According to LDA, TiCu (R-3m) has a lowest optical phonon at the zone centre (negative if imaginary) of 112.5 cm⁻¹.
According to r2SCAN, HgIn (R-3m) (+1.2% (0001) biaxial strain) has a density of states within about 0.2 eV of the Fermi level of 0.429 states/eV per atom and a mean Fermi velocity of 12.73 10⁵ m/s.
According to PBEsol, cubic STO (at 4 gigapascals) has a mean electron effective mass of 0.53 m_e. When SrTiO3 (Pm-3m) is measured, the electron mass is 1.5 mₑ (a cyclotron mass, at a low temperature, by quantum oscillations, on electron-doped single crystals).
According to LDA, Li8TiO6 (P6_3cm) has an elastic constant C33 of 146.1 GPa, an elastic constant C44 of 64.72 GPa, a Poisson's ratio (Hill average) of 0.240, a longitudinal speed of sound in a polycrystal of 7.980 km/s, a transverse speed of sound in a polycrystal of 4.667 km/s and an elastic Debye temperature of 741.8 K.